Calculated properties

Al2 As2 Ga3 In1 P4 (space group Cm, no. 8) was studied in SevenNet-l3i5+D3(BJ) (machine-learned potential), where its volume equals 21.8 A^3/atom.
Within r²SCAN+D3(BJ), Pt4Te3SSe4 (space group Cm) is found to have a volume of 22.2 A^3/atom.
Within SOGGA, zinc-blende aluminium nitride (-1.5% strain applied along the [111] axis) is found to have a volume of 10.3 A^3/atom. Experimentally, unstrained AlN (P63mc) has a volume of 10.43 Å³/atom (diffraction).
fcc Ca (space group Fm-3m) (-1.5% uniaxial strain along [111]) was studied in MACE-MPA-0 (machine-learned potential), where its volume equals 42.1 A^3/atom. Experiment gives unstrained Ca (Fm-3m) a volume of 43.63 Å³/atom (299 K, diffraction).
Within hybrid DFT (HSE06), the titanium germanide TiGe (space group P2_13, no. 198) is found to have a volume of 16.1 A^3/atom.
B1 P1 Si2 (space group I-42d, no. 122) (+2.4% strain applied along the [100] axis) was studied in DFT (PBEsol), where its volume equals 15.3 A^3/atom.
Within optB86b-vdW, the lead germanide PbGe3 (space group R3m, no. 160) is found to have a volume of 28.4 A^3/atom.
Within EAM (force field), the Ni-Pt-Al compound NiPt3Al8 (space group Pm-3m, no. 221) is found to have a volume of 16.7 A^3/atom.
La2 Sb1 Se1 (space group C2/m, no. 12) was studied in MS-PBEl, where its volume equals 31.6 A^3/atom.
the tin manganese oxide Sn2MnO4 (space group P4_2/mbc, no. 135) was studied in CHGNet 0.3.0 (machine-learned potential) (remark: not the ground state), where its volume equals 15.1 A^3/atom.
Within DFT (r2SCAN), La1 O3 Sb1 (space group R3m, no. 160) is found to have a volume of 20.6 A^3/atom.
the Mg-Ru-Pd-In compound MgRuPdIn (space group F-43m, no. 216) ((111) biaxial strain, ε = -2.4%) was studied in DFT (LDA), where its volume equals 14.8 A^3/atom.
ordered Al1.5In0.5S3 (space group R3, no. 146) was studied in r²SCAN+rVV10+SOC, where its volume equals 18.3 A^3/atom.
Within DFT (PBEsol), the cesium copper gold bromide Cs2CuAuBr6 (space group I4/mmm, no. 139) is found to have a volume of 31.2 A^3/atom.
L21 MnRh2Si was studied in SevenNet-0 (machine-learned potential), where its volume equals 13.5 A^3/atom.
Within SevenNet-0 (machine-learned potential), 2H-ScCuO2 (space group P6_3/mmc, no. 194) is found to have a volume of 13.0 A^3/atom. In experiments on it, the volume is 12.74 Å³/atom (290 K, diffraction).
Within DFT (PBEsol), the V-Zn compound VZn3 (space group P6_3/mmc, no. 194) is found to have a volume of 13.4 A^3/atom. Experiment gives VZn3 (Pm-3m) a volume of 14.24 Å³/atom (diffraction).
Within SevenNet-0 (machine-learned potential), the sodium scandium bismuth oxide NaSc2BiO6 (space group R3, no. 146) (at a pressure of 8 GPa) is found to have a volume of 12.4 A^3/atom.
Within r²SCAN+D3(BJ), Cd2 Li2 Rb2 S1 Se3 (space group C2, no. 5) is found to have a volume of 25.6 A^3/atom.
Within hybrid DFT (HSE06), Mg3BN3 (space group P63/mmc) (-0.5% biaxial strain in the (11-20) plane) is found to have a volume of 12.3 A^3/atom. Measurements on unstrained Mg3BN3 (P63/mmc) find a volume of 12.46 Å³/atom (diffraction).
the calcium hafnium zirconium antimonide Ca3HfZr2Sb6 (space group Cm, no. 8) was studied in PET-MAD-S 1.6 (machine-learned potential), where its volume equals 28.5 A^3/atom.
Within DFT (PBEsol), the manganese silver arsenide Mn3AgAs (space group P-4m2, no. 115) is found to have a volume of 18.5 A^3/atom.
Within vdW-DF-C09, the hafnium telluride Hf3Te2 (space group I4/mmm, no. 139) ((001) biaxial strain, ε = +1.5%) is found to have a volume of 24.3 A^3/atom.
Within CHGNet 0.3.0 (machine-learned potential), SiO2 (silicon(IV) oxide) (space group C2, no. 5) is found to have a volume of 17.5 A^3/atom. In the lab, SiO2 (P3221) shows a volume of 12.55 Å³/atom (diffraction).